In experiments on Si0.5Ge0.5 (diamond-type random alloy, Fd-3m), the highest zone-centre phonon is 490 cm⁻¹ (film, 300 K, Raman scattering). Within r²SCAN, SiGe (No. 44) (-2.4% biaxial (001) strain at constant perpendicular cell length) (remark: without LO-TO splitting) is found to have a maximum zone-center phonon frequency (no LO-TO splitting) of 498 1/cm.

gallium niobate (No. 82) was studied in GGA-PBEsol, where its ΔH<sub>f</sub> equals -2.34 eV atom⁻¹.